First-principles data

| Compound | Space group | System | Method | Remark | Calculated energy band gap [eV] | experimental value |
|---|---|---|---|---|---|---|
| Br3Cl3CrV | - | ultrathin sheet | DFT (PBEsol) | doubtful: the gap is so narrow that the bands may be crossed or inverted | 0.06 | - |
| Si2TiZr(010) surface | Pmc2_1 | 10.3 Å film | PW91 | - | 0.00 | - |
| Al2O3 | R3m | (11-20) surface, 7.5 Å film | DFT-LDA | - | 3.23 | bulk Al2O3 (α (sapphire), R-3c): band gap 8.8 eV |
| Br3CsHg | P6_3/mmc | - | r²SCAN0 | - | 3.75 | Br3CsHg (trigonal noncentrosymmetric, P32): band gap 3.0 eV (powder, UV-vis diffuse reflectance) |